DFT results

Li3LuSb2 (space group P-3m1) was studied in HSE, where its calculated smallest direct band-gap energy Eg,dir equals 1.45 eV. ScOCl (space group No. 59) was studied in HSE06+D3, where its calculated smallest direct band-gap energy Eg,dir equals 6.02 eV, its density equals 2.97 g/cm³ and its energy above the convex hull of competing phases equals 21 meV per atom. NaVO3 (space group No. 167) was studied in r²SCAN, where its calculated smallest direct band-gap energy Eg,dir equals 0.51 eV. Measurements on NaVO3 (C2/c) find a band gap of 3.1 eV (powder, 295 K, diffuse reflectance). Within HSE, KBiO2 (space group C2/c) is found to have a calculated smallest direct band-gap energy Eg,dir of 2.62 eV. KLaTe4 (space group No. 125) was studied in HSE, where its calculated smallest direct band-gap energy Eg,dir equals 1.81 eV. langasite-type Ba3Zn3(TeO6)(PO4)2 was studied in HSE, where its calculated smallest direct band-gap energy Eg,dir equals 5.12 eV, its bandgap calculated with spin–orbit coupling (SOC) equals 5.05 eV, its density equals 5.09 g/cm³ and its energy above the convex hull of competing phases equals -22 meV per atom. KTaS2 (space group No. 194) was studied in HSE, where its calculated smallest direct band-gap energy Eg,dir equals 1.61 eV. Within GGA-PBE, Cs3TaTe4 (space group P-421c) is found to have a calculated smallest direct band-gap energy Eg,dir of 1.64 eV. Within r2SCAN0, Be4(BO4)(PO4) (space group No. 146) is found to have a calculated smallest direct band-gap energy Eg,dir of 8.64 eV, a density of 3.04 g/cm³ and an energy above the convex hull of competing phases of 24 meV per atom. PbBiO2I (space group No. 11) was studied in r²SCAN, where its calculated smallest direct band-gap energy Eg,dir equals 3.03 eV. Within HSE, CsRbHfF6 (space group No. 9) is found to have a calculated smallest direct band-gap energy Eg,dir of 8.75 eV. Within HSE, Ba3Pd2O4Br2 (space group I4/mmm) is found to have a calculated smallest direct band-gap energy Eg,dir of 1.51 eV and a density of 6.19 g/cm³. Within HSE06+D3, BiGaTe2Se (space group P3m1) is found to have a calculated smallest direct band-gap energy Eg,dir of 1.59 eV, a bandgap calculated with spin–orbit coupling (SOC) of 0.62 eV, a density of 6.81 g/cm³ and an energy above the convex hull of competing phases of 121 meV per atom. Within r2SCAN+rVV10, PtTeCl (space group No. 14) is found to have a calculated smallest direct band-gap energy Eg,dir of 1.02 eV. LaThN2Cl (space group P3m1) was studied in r2SCANh, where its calculated smallest direct band-gap energy Eg,dir equals 2.60 eV, its density equals 6.90 g/cm³ and its energy above the convex hull of competing phases equals -75 meV per atom. LiCdBO3 (space group No. 2) was studied in r2SCANh, where its calculated smallest direct band-gap energy Eg,dir equals 4.03 eV, its density equals 4.53 g/cm³ and its energy above the convex hull of competing phases equals -19 meV per atom. Experimentally, it has a density of 4.5 g/cm³ (α, triclinic).